When Zr2TiSb [P4/mmm] is calculated with HSE12s, the density of electronic states g(E) within roughly 0.2 eV on either side of the Fermi level is 0.861 states/eV per atom and the average band velocity magnitude at EF is 3.509 10⁵ m/s.

We ran DFT (LDA) on W2SnSe4STe [Cm] (remark: doubtful: it includes the strain energy of another functional's geometry) and found that its energy relative to the composition-weighted average of W2SnS5Te and W2SnSe5Te in their Cm forms is -6.468 meV per atom.

We ran DFT-PBEsol on La2O2ClI [P4mm] and found that its lowest optical phonon frequency at Γ (imaginary shown as negative) is 73.64 1/cm, its directionally averaged lattice thermal conductivity κL at 300 K is 3.626 W m⁻¹ K⁻¹, its lattice thermal conductivity perpendicular to the c axis at 300 K is 4.990 W m⁻¹ K⁻¹, its c-axis κ_lat at 300 K is 0.899 W m⁻¹ K⁻¹ and its directionally averaged lattice thermal conductivity at 300 K without isotope scattering is 3.639 W m⁻¹ K⁻¹.

We ran DFT-PBEsol on Al3P2As [C222] and found that its lowest optical phonon frequency at Γ (imaginary shown as negative) is 100.0 1/cm, its mean electronic dielectric constant ε∞ is 8.710, its directionally averaged lattice thermal conductivity κL at 300 K is 36.61 W m⁻¹ K⁻¹, its directionally averaged lattice thermal conductivity at 300 K without isotope scattering is 36.61 W m⁻¹ K⁻¹ and its directionally averaged long-wavelength refractive index is 2.951.

When RbKZrF6 [P312] is calculated with TASK, the calculated energy band gap is 8.8 eV.

We ran PET-MAD-S 1.6 (machine-learned potential) on In2Ga3N5 [Imm2] (remark: without LO-TO splitting) and found that its ω_max(Γ) is 677 1/cm.

We ran OFR2 on VNb5N6 [R32] and found that its formation energy from the elements is -1.4 eV per atom.

When Ti2RuSi2 [C2/m] is calculated with LAK (remark: doubtful: the average over energy may be far from the value at the Fermi level itself, and can even change the other way), the density of electronic states g(E) within roughly 0.4 eV on either side of the Fermi level is 0.639 states/eV per atom.

We ran DFT (r2SCAN) on Ag2AuIn [R3m] (keeping the Ag2ZnIn lattice) and found that its product of resistivity and electron mean free path along the c direction is 11.72 10⁻¹⁶ Ω m².

When ScAsO4 (scandium arsenate) [Cmmm] is calculated with QSGW, the calculated energy band gap is 4.1 eV.

We ran DFT (r2SCAN) on HfTiN2S [I4mm] (biaxially strained by +1% in the (001) plane) and found that its lowest optical phonon frequency at Γ (imaginary shown as negative) is 67.72 1/cm.

When Pd3In [R-3m] is calculated with PBEsol+DMFT, the max. long-lived d moment (PM state) is 0.029 μB, the highest instantaneous on-site magnetic moment of the d electrons is 0.673 μB and the quasiparticle mass enhancement factor m*/mb is 1.054.

We ran DFT (r2SCAN) on ZrVO4 [Pc] and found that its a is 4.882 Å, its length of lattice vector b is 4.945 Å, its c is 5.358 Å, its D_calc is 5.322 g cm⁻³, its average nearest-neighbour interatomic distance is 1.893 Å and its angle between the a and c axes of the conventional cell is 95.95 deg.

When L12 Ni3Ge (+1.6% [111] uniaxial strain) is calculated with DFT-PBEsol, the lowest optical phonon frequency at Γ (imaginary shown as negative) is 160.5 1/cm.

We ran DFT (r2SCAN) on full-Heusler NbFe2Al [Fm-3m] (+2% biaxial strain in (110), no Poisson relaxation) and found that its strain energy Es is 15.96 meV per atom and its mean biaxial stress (tension positive) is 10.01 GPa.

Measurements on unstrained ZnAl2O4 (Fd-3m) find a refractive index of 1.805 (at 589 nm). We ran DFT (r2SCAN) on ZnAl2O4 spinel [Fd-3m] (-3% biaxial strain in the (110) plane) and found that its lowest optical phonon frequency at Γ (imaginary shown as negative) is 195.5 1/cm, its mean electronic dielectric constant ε∞ is 3.199 and its directionally averaged long-wavelength refractive index is 1.789.

We ran Stillinger-Weber (force field) on HgZnTe2 [I-42d] (at p = 4.5 GPa) and found that its lowest optical phonon frequency at Γ (imaginary shown as negative) is 58.36 1/cm.

Measurements on Ga0.5In0.5Sb (alloy, F-43m) find a thermal conductivity of 0.053 W/(cm K) (polycrystal, 300 K). We ran DFT-PBEsol on InGaSb2 [P-4m2] (superlattice with 2/2 periodicity) and found that its directionally averaged lattice thermal conductivity κL at 300 K is 9.380 W m⁻¹ K⁻¹, its lattice thermal conductivity perpendicular to the c axis at 300 K is 10.18 W m⁻¹ K⁻¹, its c-axis κ_lat at 300 K is 7.781 W m⁻¹ K⁻¹ and its directionally averaged lattice thermal conductivity at 300 K without isotope scattering is 9.456 W m⁻¹ K⁻¹.

When Zr2PtPdAl2 [P-6m2] is calculated with DFT-PBEsol, the electron-phonon resistivity at 300 K is 41 μΩ·cm.

We ran DFT-PBEsol on BaPt4Cd [F-43m] (biaxially strained by +1% in the (001) plane) and found that its calculated energy band gap is 0.0 eV.

We ran SCAN on PbTe3 [P4/mmm] and found that its formation energy from the elements is -0.2 eV per atom.

We ran hybrid DFT (HSE06) on LaIr2GeSi [I4mm] (remark: doubtful: it includes the strain energy of another functional's geometry) and found that its formation energy from the elements is -1.1 eV per atom.

We ran DFT (r2SCAN) on SrAlB2O6 [R-3] and found that its lowest optical phonon frequency at Γ (imaginary shown as negative) is 100.2 1/cm.

When Nb2GaC [R3m] is calculated with DFT-PBEsol, the formation energy from the elements is -0.6 eV per atom.